DFT results

compound, space group, case, measured, functional, remark, result
stannite-type Cu₂ZnSnSe₄, -, +1.6% [100] uniaxial strain, "unstrained Cu2ZnSnSe4 (tetragonal (kesterite or stannite), I-4): band gap 0.95 eV (300 K, spectroscopic ellipsometry)", LDA, -, theoretical band gap 0.0 eV
Pb3CGe2, I-4m2, -, -, LDA, -, volume 27 Å³/atom
In₆PAs₃Sb₂, P3m1, (0001)-plane biaxial strain: -3.6%, -, LAK, -, theoretical band gap 0.0 eV
CeLaTe₆, -, "two-dimensional (2D) nanosheet, strained +0.5% along both in-plane axes", -, PBEsol, -, "energy relative to the unstrained cell 0.656 meV/atom; mean in-plane stress, positive in tension 0.993 N/m"
SrZrO₃, P4mm, P = 5 GPa, -, r2SCANh, doubtful: it includes the strain energy of another functional's geometry, enthalpy relative to the Pm-3m structure 0.33 meV/atom
TiNbAlC, P3̄m1, (0001)-plane biaxial strain: +1.5%, -, PBEsol, -, strain normal to the (0001) plane -0.900 %
NaLi6BiO6, R-3m, -, -, PBE, -, hole mass (harmonic mean over directions) 1.731 m_e; shear modulus (Hill average) 26.34 GPa; Young's modulus (Hill average) 71.37 GPa; elastic constant C11 122.3 GPa; elastic constant C12 68.25 GPa
HfSi₂N₄, Pm, -, -, LDA, -, lattice constant a 7.688 Å; lattice constant b 3.044 Å; lattice constant c 7.766 Å; density 5.825 g/cm³; mean distance to the nearest neighbour 1.779 Å; β of the conventional cell 114.2 °
Ga₃PAsSb, P3m1, -, -, MS2, doubtful: it includes the strain energy of another functional's geometry, formation energy -0.2 eV/atom
Al₂Se₃, R3, -, "Al2Se3 (defect wurtzite, P63mc): band gap 3.1 eV (300 K)", GLLB-SC, -, theoretical smallest direct gap 2.810 eV
K₂TeO₃, P3̄, (0001)-plane biaxial strain: -1.5%, unstrained K2TeO3 (P-3): volume 20.11 Å³/atom (diffraction), PBEsol, -, volume 19 Å³/atom
ScNbSi₂, Pmn2₁, (010)-plane biaxial strain: -2.4%, -, PET-MAD-S 1.6 (machine-learned potential), -, "energy relative to the unstrained cell 16.56 meV/atom; mean in-plane stress, positive in tension -6.913 GPa"
LaBiAl2O6, P4/nbm, -, -, PBEsol, -, density 7.703 g/cm³; mean distance to the nearest neighbour 2.013 Å; lattice constant a 5.317 Å; lattice constant c 7.592 Å
bct Sn, I4/mmm, -, volume 29.51 Å³/atom (diffraction), SevenNet-l3i5 (machine-learned potential), -, volume 28 Å³/atom
Sn4Ta4C5Ge3, P3m1, -, -, r2SCAN, -, density of states within about 0.4 eV of the Fermi level 0.511 states/eV per atom
MoSeTe, Pmmn, -, -, PBE, -, hole mass (harmonic mean over directions) 1.469 m_e
GaAl₆P₇, Cm, -, -, mBJ, -, hole mass (harmonic mean over directions) 0.399 m_e
marcasite-type RuAs2, Pnnm, "+1.5% uniaxial strain along [010], other dimensions held", -, r2SCAN, -, lowest optical phonon at the zone centre (negative if imaginary) 133.2 cm⁻¹
Ag₅CuSn₂, Pm, -, -, PBE, -, formation energy 0.0 eV/atom
NbWMo₂Ge₈, Pmmm, +2% [100] uniaxial strain, -, PBEsol, -, volume 15 Å³/atom
CuTaS₃, Pnma, (001)-plane biaxial strain: +1%, -, r2SCAN, -, "energy relative to the unstrained cell 1.483 meV/atom; mean in-plane stress, positive in tension 1.166 GPa"
KNa2PS4, I-42m, -, -, PBE, -, formation energy -0.9 eV/atom
10H-ZnS, P6₃mc, -, "volume 19.76 Å³/atom (10-layer polytype, diffraction)", PET-MAD-S 1.6 (machine-learned potential), -, volume 20 Å³/atom
Ca₆Bi₃Br₂Cl, P31m, -, -, LAK, doubtful, hole mass (harmonic mean over directions) 0.674 m_e